DFT results

tetragonal SrY4In5 (space group P4/mmm), (101) face, 11.1-Å-thick slab
functional: mBEEF
remark: doubtful: it includes the strain energy of another functional's geometry
surface energy: 1.0 J/m²

Sn3Ge7Si2 (space group Cm)
functional: PBEsol
remark: doubtful: the average over energy may be far from the value at the Fermi level itself, and can even change the other way
density of states within about 0.4 eV of the Fermi level: 0.068 states/eV per atom

rhombohedral TaTe2 (space group R3m), 2D slab, 1L
functional: HSE03+SOC
calculated band gap: 0.0 eV
observed: bulk TaTe2 (C2/m): band gap 0 eV (metallic, no gap)

Mg2GaAl2 (space group P2/m)
functional: PBEsol
volume: 19 Å³ per atom

monoclinic Ba2GeO2Te2 (space group P2_1/m), (010) face, 12.8-Å-thick slab
functional: HSE06
calculated band gap: 2.1 eV

monoclinic Ti3W5 (space group C2/m), neutral titanium antisite on the tungsten site (Ti_W) (next to 2 Ti and 6 W), 24-atom simulation cell
functional: PBEsol
density of states within about 0.4 eV of the Fermi level: 1.048 states/eV per atom

tetragonal ErScP2O8 (space group I-4m2)
functional: MACE-MPA-0 (machine-learned potential)
formation energy: -3.1 eV per atom

rhombohedral YInSe2 (space group R3m), neutral indium antisite on the selenium site (In_Se) (3-fold site), 28-atom simulation cell
functional: PBEsol
remark: doubtful
net spin moment of the cell: 0.924 μB